Simulation summary

| Crystal | Space group | Method | Result | expt. |
|---|---|---|---|---|
| Ge2N2O | Cmc2_1, orthorhombic | PBE | a 9.459 Å; unit-cell parameter b 5.849 Å; c 5.193 Å; mass density 4.375 g/cc; average nearest-neighbor distance ⟨dNN⟩ 1.816 Å; distance from germanium to the closest atom in its first coordination shell 1.793 Å | a = 9.312, b = 5.755, c = 5.105 Å (diffraction, on the paper's own axes) |
| NiAs-type beryllium telluride | - | HSE03 | calculated band gap 0.0 eV | BeTe (zincblende, F-43m): band gap 2.7 eV |
| Cd5BeSe6 | P-3m1, trigonal | PBEsol | ΔHf -0.4 eV/atom | - |
| beta-PbO2 | P42/mnm | PBE | ΔHf -0.8 eV/atom | formation enthalpy -66.3 kcal/mol (298 K) |